First-principles data

Mg3As2 [Pn-3m] by PBEsol -> volume 23.4 Å³ per atom; vs measured: volume 22.70 Å³/atom (diffraction)
hexagonal MgCo6Ge6 [#191], +1.2% uniaxial strain along [11-20] by r2SCAN -> volume 12.9 Å³ per atom; vs measured: unstrained MgCo6Ge6 (P6/mmm): volume 13.27 Å³/atom (diffraction)
1T-TiSe2 by PBE+D3(BJ) (remark: without LO-TO splitting) -> highest zone-center phonon 313 cm⁻¹
orthorhombic KScTi2O6 [#25] by PBE+U -> electron effective mass 1.54 electron masses
tetragonal Mg6Zn2BN [#123] by r2SCAN -> density of states within about 0.2 eV of the Fermi level 0.396 states/eV per atom
orthorhombic InAuO [#67] by PBEsol -> volume 19.7 Å³ per atom
rhombohedral Sc2GaAlN4 [#160] by PET-OMat-S (machine-learned potential) (remark: without LO-TO splitting) -> highest zone-center phonon 696 cm⁻¹
SiO2 [P6522], +0.75% uniaxial strain along [0001] by PBEsol -> lowest optical phonon at the zone centre (negative if imaginary) -47.59 cm⁻¹, mean electronic relative permittivity 2.006, long-wavelength refractive index (mean over directions) 1.416, birefringence (extraordinary less ordinary index) 0.008; vs measured: unstrained SiO2 (amorphous): electronic permittivity 2.25; unstrained SiO2 (phase not stated): size of the birefringence 0.009; unstrained SiO2 (quartz, P3121): refractive index 1.553 (at 589.3 nm, 293 K)
HgNiAs [P4/nmm], at 1.5 GPa by PBEsol (remark: doubtful) -> density of states within about 0.2 eV of the Fermi level 0.535 states/eV per atom
trigonal In3GaSe2S2 [#156] by PET-OMat-S+D3(BJ) (machine-learned potential) -> shear modulus (Hill average) 16.35 GPa, Young's modulus (Hill average) 41.44 GPa, elastic constant C11 74.29 GPa, elastic constant C12 22.62 GPa, elastic constant C13 12.91 GPa, elastic constant C33 38.72 GPa
8H-SiC [P63mc], +1.5% uniaxial strain along [11-20] by PBE -> volume 10.6 Å³ per atom; vs measured: unstrained SiC (8-layer polytype, P63mc): volume 10.34 Å³/atom (diffraction)
monoclinic Mg3Zn2S5 [#12] by PBEsol -> formation energy -1.10 eV per atom
In2Al4As4BiP [P3m1] by LDA -> calculated band gap 0.00 eV
trigonal Ga3N2As [#156] by PBE -> resistivity times mean free path, ρλ (along c) 90.24 10⁻¹⁶ Ω m²
Li5Cl4Br [I4/mmm], at 16 GPa by PET-OMAD-S (machine-learned potential) -> lowest optical phonon at the zone centre (negative if imaginary) 62.03 cm⁻¹
rhombohedral In3GaO6 [#146], +3.6% shear strain between [0001] and [11-20] by PBE -> mean distance to the nearest neighbour 2.069 Å, shortest distance from In to its first shell of neighbours 2.119 Å, longest distance from In to its first shell of neighbours 2.340 Å
NiAs-type TiS, +1.5% biaxial strain in the (0001) plane by PBE -> lowest optical phonon at the zone centre (negative if imaginary) 235.4 cm⁻¹
orthorhombic CdHg3STe3 [#25], +2.25% uniaxial strain along [100] by Stillinger-Weber (force field) -> energy relative to the unstrained cell 2.341 meV/atom, uniaxial stress, positive in tension 1.070 GPa
rhombohedral Sc3BiO6 [#146] by MACE-MPA-0 (machine-learned potential) -> formation energy -3.06 eV per atom
monoclinic CoPtNi2Si4 [#6] by PET-OMat-S (machine-learned potential) -> volume 12.9 Å³ per atom
orthorhombic OsAl2 [#71] by WC -> magnetic moment 0.00 μB per atom
trigonal WMo3SeTe7 [#156], +1.5% biaxial strain in the (0001) plane by rVV10 -> calculated band gap 0.29 eV
hexagonal Ti3Si3N8 [#174] by BLYP -> electron effective mass 1.26 electron masses
ZnZrI6 [R3], +1.5% shear strain between [11-20] and [1-100] by LDA -> hole mass (harmonic mean over directions) 0.497 m_e, energy relative to the unstrained cell 0.282 meV/atom, shear stress 0.178 GPa